MS1 predicts that PtAg5 [#10] has a DOS within ~0.4 eV of E_F of 0.275 states/eV per atom.
PET-MAD-S 1.6 (machine-learned potential) predicts that HfSnO4 [Cmmm] (-2.25% biaxial strain in the (100) plane) has a strain energy E_s of 22.57 meV/atom and a half-trace of the in-plane stress tensor (compression negative) of -13.63 GPa.
DFT (PBEsol) gives ScGaN2 [C2/m] a calculated E_g of 1.13 eV.
r2SCAN meta-GGA predicts that zinc-blende ZnSe (+3% uniaxial strain along [001], other dimensions held) has a static relative permittivity of 9.9. As measured, unstrained ZnSe (zincblende, F-43m) has a static permittivity of 9.2.
rSCAN predicts that CrAl [#221] (remark: not the ground state) has a mean atomic volume of 13.9 A^3/atom.
HSE06 hybrid DFT gives MgTaPt6 [#65] a mean atomic volume of 15.4 A^3/atom.
rMS-RPBEl predicts that D022 titanium trialuminide [#139] has an enthalpy of formation of -0.39 eV per atom. Measurements on it find a formation enthalpy of -145.2 kJ/mol (from fcc Al and alpha-Ti).
HSE06 hybrid DFT predicts that BaCdF4 [#63] has a calculated E_g of 5.79 eV.
r2SCAN meta-GGA predicts that palladium monotelluride [#131] has a DOS within ~0.2 eV of E_F of 0.142 states/eV per atom, an orientationally averaged unscreened plasma frequency of 2.663 eV, a Drude ħω_p (ab-plane component) of 2.482 eV, a c-axis unscreened plasma energy of 2.994 eV, a direction-averaged ρλ of 50.68 10⁻¹⁶ Ω m² and a basal-plane ρλ of 56.00 10⁻¹⁶ Ω m².
DFT (PBEsol) gives Cd2Ni3Si [#166] a bulk modulus of 158 GPa.
PBE0+SOC predicts that stannite Cu2HgSiTe4 has a calculated E_g of 1.27 eV.
DFT (PBEsol) predicts that Co2Fe [C2/c] has a mean atomic volume of 10.7 A^3/atom.
SCAN predicts that nickel monoaluminide [#191] has a DOS within ~0.2 eV of E_F of 0.349 states/eV per atom.
DFT (PBEsol) predicts that strontium indium sulfide [#97] has an enthalpy of formation of -1.04 eV per atom.
DFT-LDA gives NaCrTiS4 [#8] (at 2.5 GPa) a max. atomic spin moment m_s of 2.519 Bohr magnetons.
LDA (VWN) gives L21 YAg2In a DOS within ~0.4 eV of E_F of 0.367 states/eV per atom.
DFT (PBEsol) gives Ca4MgZnO6 [#12] a mean atomic volume of 12.1 A^3/atom.
DFT (PBEsol) predicts that TaIr [#141] has a direction-averaged ρλ of 10.53 10⁻¹⁶ Ω m², a basal-plane ρλ of 10.32 10⁻¹⁶ Ω m², a ρλ product along [001] of 10.98 10⁻¹⁶ Ω m², a Poisson's ratio (Hill) of 0.349, a polycrystalline longitudinal sound velocity of 4.667 km s⁻¹ and a polycrystalline transverse sound velocity of 2.247 km s⁻¹.
DFT (PBEsol) gives K3OI [#123] a mean atomic volume of 29.2 A^3/atom. In the lab, K3OI (Pm-3m) shows a volume of 29.49 Å³/atom (diffraction).
DFT (PBEsol) predicts that AlZr [#129] has a DOS within ~0.2 eV of E_F of 0.835 states/eV per atom, a ⟨v_F⟩ of 3.722 10⁵ m/s, an orientationally averaged unscreened plasma frequency of 5.176 eV, a Drude ħω_p (ab-plane component) of 5.838 eV, a c-axis unscreened plasma energy of 3.494 eV and a direction-averaged ρλ of 9.535 10⁻¹⁶ Ω m².
HSE06@PBE gives rock-salt sodium bromide [#225] (+1% uniaxial strain along [110]) a calculated smallest valence-to-conduction band gap at the same k-point of 5.263 eV. Experimentally, unstrained NaBr (Fm-3m) has a band gap of 7.4 eV.
HISS gives Zn4O3S [#121] (at 12 GPa) a calculated smallest valence-to-conduction band gap at the same k-point of 3.361 eV.
r2SCAN+D3(BJ) gives In3GaSe4I4 [P1] an enthalpy of formation of -0.77 eV per atom.
AM05 predicts that K2Li2SeTe [#99] has a mean atomic volume of 27.1 A^3/atom.